- CoPt3GeSi3 (space group Pm): PW91 density of electronic states g(E) within roughly 0.2 eV on either side of the Fermi level 0.305 states/eV per atom
- CsW3O9 (space group P6/mmm), at 5 GPa: DFT (PBEsol) (V − V0)/V0 -2.543 %
- Co2SSe (space group C222), on the lattice of Fe2SSe: DFT (PBEsol) magnetic moment per atom 0.00 μB/atom
- YMg3 (space group Fm-3m), at 3 GPa: DFT (r2SCAN) atomic volume 22.9 Å³ per atom
- Li2CO3 (space group C2/m): DFT (r2SCAN) theoretical energy band gap 5.32 eV; vs observed: Li2CO3 (C2/c): optical gap = 7.5 eV (roughly, between 7.1 and 7.6 eV by the onset's assumed shape, at 295 K, by reflection electron energy loss spectroscopy)
- Hf3SnC2 (space group P-3m1): DFT (r2SCAN) density of electronic states g(E) within roughly 0.4 eV on either side of the Fermi level 0.651 states/eV per atom
- InGaBN3 (space group Cm): PET-OMAD-S+D3(BJ) (machine-learned potential) atomic volume 10.2 Å³ per atom
- demicheleite-(Br) (bismuth thiobromide), -1% biaxial strain in the (010) plane: PET-MAD-S 1.6+D3(BJ) (machine-learned potential) E(ε) − E(0) 0.658 meV/atom, mean biaxial stress (tension positive) -0.388 GPa
- GaAlSbBi (space group Pmm2): DFT (PBE) Hill shear modulus 23.98 GPa, Young's modulus (Voigt–Reuss–Hill average) 60.36 GPa, Voigt-Reuss-Hill Poisson ratio ν_VRH 0.259, longitudinal wave velocity of the polycrystalline aggregate 3.630 km/s, speed of sound (shear waves, polycrystal) 2.071 km/s, Debye temperature from elastic constants 216.4 K
- Zn2HfSiO6 (space group R3): MACE-MPA-0 (machine-learned potential) E_form -2.47 eV per atom
- manganese monoselenide (MnSe) (space group R-3m), +2% biaxial strain in the (11-20) plane: DFT (PBEsol) atomic volume 19.0 Å³ per atom; vs observed: unstrained MnSe (P63mc): volume = 24.70 Å³/atom (diffraction)
- KLaHf2O6 (space group Amm2): DFT (PBEsol) atomic volume 13.6 Å³ per atom